Calculated properties

HSE06+D3(BJ) gives CuAu-ordered GaAs0.5P0.5 (space group P-4m2) a theoretical band gap of 1.89 eV. As measured, GaAs0.5P0.5 (alloy, F-43m) has a band gap of 2.0 eV (300 K).